{"compound": "B2 LaMg", "space_group": "Pm-3m", "method": "r²SCAN", "lattice constant a [Å]": 3.982, "measured": "a = 3.973 Å (CsCl type)"}
{"compound": "alpha-Li3N", "method": "HSEsol", "lattice constant a [Å]": 3.576, "lattice constant c [Å]": 3.825, "measured": "a = 3.658, c = 3.873 Å (time-of-flight powder neutron diffraction)"}
{"compound": "Heusler Ni2HfGa", "method": "revPBE", "lattice constant a [Å]": 6.126, "measured": "a = 6.045 Å (diffraction)"}
{"compound": "orthorhombic GdFeO3", "space_group": "Pnma, #62", "method": "revPBE+D3", "volume [Å³/atom]": 12, "measured": "volume = 11.50 Å³/atom (diffraction)"}
{"compound": "rhombohedral CrF3", "space_group": "R-3c, #167", "method": "LDA", "formation energy [eV/atom]": -2.8, "measured": "formation enthalpy = -1113.9 kJ/mol (298 K)"}
{"compound": "cubic Bi4Ge3O12", "space_group": "I-43d, #220", "method": "HSE06", "isotropic shear modulus [GPa]": 43.6, "isotropic Young's modulus [GPa]": 101, "isotropic Poisson's ratio": 0.160, "elastic constant C11 [GPa]": 109, "elastic constant C12 [GPa]": 20.0, "elastic constant C13 [GPa]": 20.0, "measured": "C11 = 115.8 GPa (single crystal, 298 K), C12 = 27 GPa (single crystal, 298 K)"}
{"compound": "In4Te3", "space_group": "Pnnm", "system": "on the r2SCAN+rVV10 structure", "method": "HSE06", "calculated least direct gap [eV]": 0.48, "measured": "band gap = 0.48 eV (In4Se3 type, orthorhombic, direct)"}
{"compound": "hexagonal TaFe2", "space_group": "P63/mmc, #194", "method": "r2SCAN+rVV10", "lattice constant a [Å]": 4.846, "lattice constant c [Å]": 7.880, "measured": "a = 4.8, c = 7.84 Å (MgZn2 type (C14))"}
{"compound": "type-II clathrate Na3Si17", "method": "revTPSS", "formation energy [eV/atom]": 0.0}
{"compound": "monoclinic Pb3Bi(PO4)3", "space_group": "Cc, #9", "system": "r2SCAN-optimized structure", "method": "HSE06", "calculated least direct gap [eV]": 5.11}
{"compound": "zinc-blende BP", "space_group": "F-43m", "method": "HSE06", "calculated band gap [eV]": 2.0, "measured": "band gap = 2.0 eV (zinc blende)"}
{"compound": "rock salt TaC", "space_group": "Fm-3m, #225", "method": "HSE06+D3", "elastic constant C33 [GPa]": 878, "elastic constant C44 [GPa]": 210, "elastic constant C66 [GPa]": 210, "measured": "C44 = 153 GPa (B1, single crystal, ultrasonics)"}
{"compound": "rock salt CsF", "space_group": "Fm-3m, #225", "method": "r2SCAN0", "electronic permittivity": 2.20, "measured": "electronic permittivity = 2.16 (293 K)"}
{"compound": "sillenite-type Bi12GeO20", "method": "r²SCAN", "static dielectric constant": 38, "measured": "static permittivity = 38 (point group 23, single crystal)"}
{"compound": "rutile MnF2", "method": "r2SCAN0", "remark": "without LO-TO splitting", "highest zone-center phonon frequency [cm-1]": 492, "measured": "highest zone-centre phonon = 476 cm⁻¹ (polarized Raman scattering at room temperature)"}
{"compound": "B1 CaSe", "method": "rev-vdW-DF2", "remark": "without LO-TO splitting", "highest zone-center phonon frequency [cm-1]": 182, "measured": "highest zone-centre phonon = 168 cm⁻¹ (single crystal, infrared reflection)"}